Q: What does HSE06 give for NbTaSi [I4/mmm, No. 139]?
A: The calculated band gap is 0.00 eV.

Q: What does PET-OMAD-S (machine-learned potential) give for Ba2Ca2As2O [I4/mmm, No. 139]?
A: The softest optical mode frequency at q = 0 (negative if unstable) is 64.46 cm^-1, the average lattice thermal conductivity at 300 K is 2.846 W m⁻¹ K⁻¹, the phonon thermal conductivity κph in the plane normal to c at 300 K is 3.481 W m⁻¹ K⁻¹, the lattice thermal conductivity in the c direction at 300 K is 1.577 W m⁻¹ K⁻¹ and the isotopically pure lattice thermal conductivity κ_pure at 300 K, averaged over x, y and z is 2.865 W m⁻¹ K⁻¹.

Task: estimate the r²SCAN result for Cr4Mg [I4/m, No. 87].
Answer: softest optical mode frequency at q = 0 (negative if unstable) 178.1 cm^-1

Task: estimate the HSE12s+SOC result for Ta2Nb2CN [P3m1, No. 156].
Answer: density of states within about 0.2 eV of the Fermi energy 0.322 states/eV per atom

Q: What does AM05 give for TiTa4Mo [C2/m, No. 12] (+1.5% uniaxial strain along [100])?
A: The calculated band gap is 0.00 eV.

As measured, SrTa2O6 (phase not stated) has a band gap of 4.4 eV (powder).
Q: What does GW (G0W0@r²SCAN) give for SrTa2O6 [P4/mmm]?
A: The calculated band gap is 3.62 eV.

Q: What does PBEsol+SOC give for Ti3Mn2Fe [P4/mmm] (+3% biaxial strain in the (001) plane)?
A: The density of states within about 0.2 eV of the Fermi energy is 0.820 states/eV per atom, the highest spin magnetic moment among all atomic sites is 0.853 Bohr magnetons and the maximum absolute site-resolved orbital moment m_orb is 0.012 Bohr magnetons.

Q: What does r²SCAN give for PbTaNbO6 [Cm, No. 8]?
A: The mean atomic volume is 14.9 Å^3/atom.

Task: estimate the PBEsol result for Ba4ZnAl [P4/mmm, No. 123].
Answer: ρ0λ along c 57.22 10⁻¹⁶ Ω m², νH 0.213, longitudinal wave speed cL in a polycrystal 2.638 km s⁻¹, polycrystalline shear wave velocity 1.592 km s⁻¹ and Debye temperature from elastic constants 151.8 K

Task: estimate the PBEsol result for NiFe5 [P2/m, No. 10] (remark: doubtful).
Answer: longitudinal wave speed cL in a polycrystal 6.636 km s⁻¹, polycrystalline shear wave velocity 3.906 km s⁻¹ and Debye temperature from elastic constants 592.0 K

Task: estimate the r²SCAN result for Nb2Mo3 [R-3m, No. 166].
Answer: unit cell dimension a 4.525 Å, c-axis lattice parameter 13.96 Å, crystal density 9.533 g/cm^3, mean nearest-neighbor separation 2.747 Å, shortest Mo–X distance (X in the first shell) 2.737 Å and maximum first-shell Mo–neighbour separation r_max 2.812 Å

Q: What does PBEsol give for SrAg5 [P6/mmm, No. 191] (-3% biaxial strain in the (11-20) plane)?
A: The softest optical mode frequency at q = 0 (negative if unstable) is 54.06 cm^-1.

Experimentally, Ca3SnO (Pm-3m) has a = 4.834 Å (diffraction).
Task: estimate the r²SCAN result for antiperovskite Ca3SnO [Pm-3m, No. 221].
Answer: unit cell dimension a 4.817 Å, crystal density 3.788 g/cm^3 and mean nearest-neighbor separation 2.608 Å

Q: What does mBEEF give for Ge3C [Imm2] (remark: doubtful: it includes the strain energy of another functional's geometry)?
A: The formation enthalpy is 0.67 eV atom⁻¹.

Q: What does r²SCAN give for N3Cl [Cmc21]?
A: The calculated band gap is 2.52 eV.

Q: What does r²SCAN give for ZrAg5 [Cmmm]?
A: The formation enthalpy is 0.07 eV atom⁻¹.

Task: estimate the LAK result for TiCuAl2 [P4/mmm, No. 123].
Answer: density of states within about 0.2 eV of the Fermi energy 0.431 states/eV per atom and average electron speed at the Fermi level 5.007 10⁵ m/s

Task: estimate the GW (G0W0@r²SCAN) result for ordered Mg0.5Cd0.5Se0.75Te0.25 [Pm, No. 6].
Answer: calculated direct band gap 2.313 eV

Q: What does HSE06 give for Cu2CdGeS3Se [Cm, No. 8]?
A: The mean atomic volume is 20.9 Å^3/atom.

Q: What does MACE-MPA-0 (machine-learned potential) give for Ti6Al2O [P-3m1] (remark: doubtful: the cell is unstable against strain in DFT)?
A: The isotropic shear modulus μ (Hill approximation) is 72.36 GPa, the Young's modulus (Voigt–Reuss–Hill average) is 187.9 GPa, the stiffness matrix element C11 is 239.6 GPa, the stiffness matrix element C12 is 123.9 GPa, the stiffness matrix element C13 is 95.99 GPa and the stiffness matrix element C33 is 286.7 GPa.

Q: What does BEEF-vdW give for Sr2PtAl [R3m, No. 160]?
A: The calculated band gap is 0.00 eV.

Task: estimate the HSE06 result for NbTaCo [Imma] (remark: doubtful: a missing or small moment may come from starting with too little spin, or none).
Answer: formation enthalpy 0.15 eV atom⁻¹

Task: estimate the mBEEF result for ordered AgAlSeTe0.5S0.5 [P1, No. 1].
Answer: mean atomic volume 25.4 Å^3/atom

Q: What does HISS give for CaYIr4 [F-43m] (+3% biaxial strain in the (001) plane)?
A: The calculated band gap is 0.00 eV.

Q: What does r²SCAN+D4 give for TlGaSSe [R3m, No. 160]?
A: The hole eff. mass (directional harmonic avg.) is 0.276 m_0.

Task: estimate the r²SCAN+rVV10 result for Mo2Ru3Ni [P3m1, No. 156].
Answer: formation enthalpy 0.13 eV atom⁻¹

Q: What does r²SCAN+SOC give for Sc4P3Se [Pm-3m, No. 221]?
A: The mean atomic volume is 19.1 Å^3/atom.

Task: estimate the PBEsol result for Cd3Zn3S2Te4 [Cm, No. 8] (+1.5% biaxial strain in the (001) plane, other dimensions held) (remark: without LO-TO splitting).
Answer: ω_max(Γ) 267 cm^-1

Q: What does PBEsol give for PbFCl-type lanthanum fluoride selenide?
A: The softest optical mode frequency at q = 0 (negative if unstable) is 80.93 cm^-1.

Task: estimate the HSE06+D3(BJ) result for ordered Zr0.5Ti0.5Te2 [P2/m, No. 10] (+3.6% shear strain between [010] and [100]) (remark: doubtful).
Answer: density of states within about 0.2 eV of the Fermi energy 0.245 states/eV per atom

Q: What does SOGGA give for delafossite copper indium oxide [R-3m, No. 166] (+1.2% shear strain between [0001] and [1-100])?
A: The strain energy is 0.107 meV atom⁻¹ and the stress in shear is 0.194 GPa.

Task: estimate the rVV10 result for TiW3S6Te2 [P3m1].
Answer: stiffness matrix element C33 55.11 GPa, stiffness matrix element C44 9.98 GPa and νH 0.260